Rb3Sr2PaS6 [C2/m]
functional: r2SCAN+rVV10
Pa–S nearest-neighbor distance: 2.68 Å
Sr–S nearest-neighbor distance: 2.99 Å
Rb–S nearest-neighbor distance: 3.27 Å

LuNbO₄ [P2/c]
functional: DFT (r2SCAN)
elastic constant C46: 1.8 GPa

BaMg₂As₂ [I4/mmm]
functional: r2SCAN+rVV10
energy offset between the first and second valence bands: 0.49 eV

KInP2S7 [C2]
functional: DFT (r2SCAN)
electron effective mass: 2.20 m_e

Ca2CuGe6 [Amm2]
functional: DFT (r2SCAN)
absorption cross section per unit volume of a small sphere in water from 400 to 700 nm: 16 μm²/μm³
absorption cross section per unit volume of a small sphere in water from 700 to 1350 nm: 3.1 μm²/μm³

RbBiZn2Br8 [R-3]
functional: r2SCAN shifted to the HSE06 gap+SOC
ordinary-ray index of refraction at a wavelength of 589 nm: 2.20
c-axis refractive index at 589 nm: 2.22

Mg₃PuZr₂N₆ [C2/m]
functional: DFT (r2SCAN)
size of the spin moment per plutonium atom with spin-orbit interaction included: 3.38 Bohr magnetons
net spin magnetic moment including spin–orbit interaction: 3.85 μB per formula unit

SrAu₆Zn₃ [P2₁/c]
functional: DFT (r2SCAN)
Au–Zn nearest-neighbor distance: 2.56 Å
Sr–Au nearest-neighbor distance: 3.16 Å

Hf₄Fe₅Al [P4/mmm]
functional: DFT (r2SCAN)
magnetization: 0.19 T
Fermi-level spin polarization: -22 %

NpAu₂Si₂ [I4/mmm]
functional: DFT (r2SCAN)
theoretical density: 12.1 g/cc

SrPd₄Sn₁₂ [Im3̄], 119Sn Mössbauer parameters
functional: DFT (r2SCAN)
Sn IS vs. CaSnO₃ or SnO₂: 2.26 mm/s
electric quadrupole splitting at the tin nucleus: -0.81 mm/s
principal EFG component Vzz at the Sn site: 9.31 ×10²¹ V/m²
EFG asymmetry parameter η at the Sn site: 0.57

RbHSO₄ [Pc]
functional: DFT (r2SCAN)
volume per atom: 14.9 A^3/atom
experimental value: RbHSO4 (P21/c): volume 15.04 Å³/atom (diffraction)

V3GeN [Cmcm]
functional: DFT (r2SCAN)
real part of the dielectric constant at a wavelength of 633 nm: -5.2
Im(ε) at 633 nm: 26

Rb₂InNpO₆ [Fm3̄m]
functional: DFT (r2SCAN)
computed smallest valence-to-conduction band separation at the same k-point: 1.19 eV
computed electronic band gap Eg with SOC included: 0.82 eV

Rb₂BiInTe₄ [I4̄2m]
functional: r2SCAN+rVV10
band center ε_5s − E_VBM of occupied In states: -5.97 eV
indium 5p occupation number per atom: 1.8
tellurium 5s occupation number per atom: 1.8
band center ε_5s − E_VBM of occupied Te states: -10.62 eV
tellurium 5p occupation number per atom: 4.6
band center ε_5p − E_VBM of occupied Te states: -2.07 eV

KAuF6 [R-3m]
functional: DFT (r2SCAN)
elastic constant C11: 36.0 GPa
elastic constant C12: 18.3 GPa
elastic constant C13: 9.7 GPa
elastic constant C33: 48.1 GPa
elastic constant C44: 7.6 GPa
elastic constant C14: 0.2 GPa

Rb₂TbGaSi₄O₁₂ [C2/c]
functional: DFT (r2SCAN)
average QTAIM charge of Rb: 0.89 e
average QTAIM charge of Tb: 2.29 e
average QTAIM charge of Ga: 2.00 e
average QTAIM charge of Si: 3.33 e
average QTAIM charge of O: -1.62 e

NiCo₂Te₆ [P3̄1m]
functional: r2SCAN+rVV10
product of resistivity and electron mean free path along the least favourable axis: 32.0 ×10⁻¹⁶ Ω m²

La₂AgSi [P2₁/m]
functional: DFT (r2SCAN)
E_form: -0.51 eV/atom

CsRb₂AgF₅ [Immm]
functional: DFT (r2SCAN)
total magnetic moment per atom: 0.11 μB/atom

YbBr₃ [R3̄]
functional: r2SCAN+rVV10
computed band gap: 0.27 eV

Mg₅Ga [Cmmm]
functional: DFT (r2SCAN)
product of resistivity and electron mean free path along the least favourable axis: 10.2 ×10⁻¹⁶ Ω m²

BaCaPdO3 [C2/m]
functional: DFT (r2SCAN)
∂Eg/∂p: -4.8 meV/GPa
computed hydrostatic deformation potential of the gap (dE_g/dlnV): 0.49 eV
computed direct band gap deformation potential ∂Eg,dir/∂ln V: -1.16 eV
bulk modulus of elasticity: 102 GPa

Pd₂Pt₃Cu [P3̄m1]
functional: DFT (r2SCAN)
remark: metallic, and in good metals electrons carry most of the heat
carrier thermal conductivity at 300 K according to the Wiedemann–Franz law: 66 W/mK
bulk-to-shear modulus ratio: 3.50
longitudinal sound velocity: 4.28 km s⁻¹
shear-wave speed cs: 1.95 km s⁻¹
average acoustic velocity: 2.19 km s⁻¹
Debye characteristic temperature: 267 K
minimal lattice thermal conductivity (k_min): 0.76 W/mK